Calculated properties

When CrFe2Al [F-43m] is calculated with r2SCAN-L, the volume is 12.4 Å3/atom.

We ran MACE-MPA-0 (machine-learned potential) on BiCeTe [P4/nmm, tetragonal] (-1.5% (100) biaxial strain) and found that its volume is 31.1 Å3/atom.

We ran r2SCAN on AlMo4TiW2 [R3m, rhombohedral] (uniaxial [0001] strain of -2%) and found that its volume is 15.5 Å3/atom.

When PtRu9 [P-6m2, hexagonal] (at 10 GPa) is calculated with PET-MAD-S 1.6 (machine-learned potential), the volume is 13.2 Å3/atom.

We ran PBEsol on As3Ga2In4Sb3 [P-4m2, tetragonal] and found that its volume is 29.4 Å3/atom.

We ran MACE-MPA-0 (machine-learned potential) on ScSnO [P4/nmm] and found that its volume is 18.3 Å3/atom.

When F6NbV [I4/mmm, tetragonal] (+1% (110) biaxial strain) is calculated with MACE-MPA-0 (machine-learned potential), the volume is 17.4 Å3/atom.

We ran r2SCAN+D3(BJ) on monoclinic benzene (C6H6) [P21/c] and found that its volume is 9.2 Å3/atom. In the lab, C6H6 (P21/c) shows a volume of 8.31 Å³/atom (120 K, diffraction).

When BeMnS2 [I-42d] (at 1.5 GPa) is calculated with r2SCAN, the volume is 17.2 Å3/atom.

When Sn2Ge2SeTe3 [I4/mmm] is calculated with PBEsol, the volume is 27.4 Å3/atom.

When FeCo4Ni8 [C2/m] (at 8 GPa) is calculated with SevenNet-l3i5 (machine-learned potential), the volume is 10.4 Å3/atom.

When Al5Co4Pt [P4/mmm, tetragonal] (-1.6% (001) biaxial strain) is calculated with SevenNet-l3i5 (machine-learned potential), the volume is 12.1 Å3/atom.